compound	symmetry	system	method	remark	result	experiment
tetragonal TaPd5Zn4	P4/mmm	-	HSE06	-	calculated electronic band gap 0.00 eV	-
monoclinic ordered Hf0.5Ti1.5CoAu	Cm	at 10 GPa	r2SCAN	-	distance from gold to the furthest atom in its first coordination sphere 2.813 Å; volumetric strain -5.738 %	-
tetragonal Zr3SiO8	I-42m	-	r2SCAN	-	calculated direct gap Eg,dir 4.685 eV	-
trigonal SrSbAsO6	P312	-	r2SCAN	-	heat of formation -2.05 eV per atom	-
monoclinic C4H6N6S3	C2/c	-	SevenNet-0+D3(BJ) (machine-learned potential)	-	minimum optical phonon frequency ω_min at the Γ point (imaginary modes negative) 25.45 cm-1	-
monoclinic Mn3Pd11	C2/m	-	PBEsol	-	electronic density of states near the Fermi level (within about 0.4 eV) 1.056 states/eV per atom; spin polarization P close to the Fermi level 17.99 %; maximum local spin moment 3.881 μ_B	-
NbPO5	P4/nmm	-	PBEsol	-	heat of formation -2.56 eV per atom	-
cubic SbIr7	Fm-3m	-	r2SCAN	-	heat of formation 0.07 eV per atom	-
tetragonal Ba2ZnN2	I4/mmm	-	PBEsol	-	calculated electronic band gap 0.41 eV	-
hexagonal PtNi7	P-6m2	+1% [11-20] uniaxial strain	HSE06	doubtful: the cell isn't fully relaxed	calculated electronic band gap 0.00 eV	-
rhombohedral ScSiSe3	R-3	(0001) in-plane biaxial strain of +3%	HSE06+D3	-	volume 26.0 Å³/atom	-
B6O	R-3m	-	LDA	doubtful: it includes the strain energy of another functional's geometry	heat of formation -0.80 eV per atom	-
rhombohedral AlBi2Se4	R-3m	-	vdW-DF3-opt1	-	electronic density of states near the Fermi level (within about 0.2 eV) 0.329 states/eV per atom	-
trigonal ordered Sn0.375Ge0.25Si0.375	P3m1	at 3 GPa	MACE-MPA-0 (machine-learned potential)	-	volume 25.1 Å³/atom	-
tetragonal Pt4CoCuAl6	I4/mmm	(001) in-plane biaxial strain of -1%	TASK	-	electronic density of states near the Fermi level (within about 0.4 eV) 0.305 states/eV per atom	-
Co3GeSi	Cmcm	-2.4% biaxial strain in the (001) plane	AM05	-	magnetic moment per atom 0.25 μB/atom	-
orthorhombic diindium trioxide	Cmcm	-	MACE-MPA-0 (machine-learned potential)	-	heat of formation -1.57 eV per atom	In2O3 (bixbyite, Ia-3): formation enthalpy = -926 kJ/mol
CsAu2P	I41/amd	-	r2SCAN	-	unit cell dimension a 8.230 Å; c 8.551 Å; crystal density 6.397 g/cm3; mean nearest-neighbour (NN) spacing 2.691 Å	-
monoclinic molybdenum oxide dibromide	C2/m	-	GAM	-	electronic density of states near the Fermi level (within about 0.2 eV) 0.416 states/eV per atom	-
Cu2Sb-type MnAlGe	P4/nmm	-	TASK	-	electronic density of states near the Fermi level (within about 0.2 eV) 0.421 states/eV per atom; spin polarization P close to the Fermi level -28.87 %; maximum local spin moment 3.164 μ_B	ordered moment = 1.4 μB (powder, for Mn, neutron diffraction)
monoclinic MnPtPdNi	P2/m	-	PBEsol	-	electronic density of states near the Fermi level (within about 0.2 eV) 0.772 states/eV per atom; mean magnitude of the group velocity on the Fermi surface 3.841 10⁵ m/s; spin polarization P close to the Fermi level -13.91 %; maximum local spin moment 3.727 μ_B	-
triclinic Zn6S2Te3Se	P1	at 1 GPa	GLLB-SC	-	harmonic mean of the directional hole effective masses 0.318 m₀	-
triclinic arsenious sulfide	P-1	(001) biaxial strain, ε∥ = +2%, ε⊥ = 0	MGGAC	-	calculated direct gap Eg,dir 2.953 eV	unstrained As2S3 (phase not stated): smallest direct gap = 2.8 eV (single crystal, absorption)
MoMnFeGa	F-43m	-	TM	-	electronic density of states near the Fermi level (within about 0.2 eV) 0.249 states/eV per atom; mean magnitude of the group velocity on the Fermi surface 2.700 10⁵ m/s	-
hexagonal Ir7Ge3Si	P-6m2	-	MACE-MPA-0 (machine-learned potential)	-	heat of formation -0.05 eV per atom	-
hexagonal Pt7Ge3Si	P-6m2	-	r2SCAN+D3(BJ)-ATM	-	volume 15.9 Å³/atom	-
monoclinic gallium orthoniobate	C2/m	-	PBEsol	-	calculated electronic band gap 3.60 eV	-
PdGeS2Se	C2/m	+1.5% biaxial strain in the (010) plane, other dimensions held	rev-vdW-DF2	-	harmonic mean of the directional hole effective masses 1.276 m₀; ΔE vs. the undeformed cell 1.039 meV per atom; average in-plane stress (σxx + σyy)/2 (tensile > 0) 0.581 GPa	-
orthorhombic ordered LaP0.25Sb0.25As0.5	Cmmm	(001) in-plane biaxial strain of -1.5%	CHGNet 0.3.0 (machine-learned potential)	-	ΔE vs. the undeformed cell 2.576 meV per atom; average in-plane stress (σxx + σyy)/2 (tensile > 0) -0.957 GPa	-
hexagonal Mg7Tl	P-6m2	-	PBEsol	-	volume 22.6 Å³/atom	-
cubic nickel monogermanide	P213	-	BEEF-vdW	-	heat of formation -0.14 eV per atom	-
TlNO2	P3121	+1.2% biaxial strain in the (0001) plane	optB88-vdW	doubtful	harmonic mean of the directional hole effective masses 4.870 m₀	-